Calculated properties

PBEsol run on ordered Ta₀.₅Nb₀.₅As₀.₅P₀.₅ (space group #44), -0.5% isotropic strain within the (100) plane finished: V/N = 16 Å³ per atom
PBE run on zinc-blende InSb (space group #216) (remark: without LO-TO splitting) finished: highest phonon wavenumber at q = 0 (without LO–TO splitting) = 165 1/cm; vs observed: highest zone-centre phonon 180 cm⁻¹ (zinc blende, Raman spectroscopy)
EAM (force field) run on Al3 Ti2 (space group #166) finished: elastic constant C44 = 13.53 GPa, polycrystalline Poisson's ratio ν (Hill average) = 0.346, polycrystalline longitudinal sound velocity = 4.966 km s⁻¹, aggregate shear-wave velocity V_S = 2.410 km s⁻¹, Debye temperature (elastic) = 311.2 K
r2SCAN run on ordered In₀.₃₇₅Al₀.₆₂₅ (space group #10) (remark: doubtful: the cells may differ in a second way, such as a distortion that only some of them made, so their differences needn't come from the stated change) finished: V/N = 20 Å³ per atom
GFN1-xTB (tight binding) run on Al2 As5 Ga5 P2 (space group #160) finished: bulk modulus = 60 GPa
LDA run on O3 Ti1 V1 (space group #161) finished: net magnetic moment μ = 0.0 μ_B/atom
r2SCAN0 run on Rb5AgSe3 (space group P-62m) finished: theoretical E_g^dir = 2.625 eV
PBE run on ordered Ta₀.₂Nb₀.₈N (space group #166), at 12 GPa (remark: doubtful) finished: density of states within about 0.2 eV of the Fermi energy = 0.405 states/eV per atom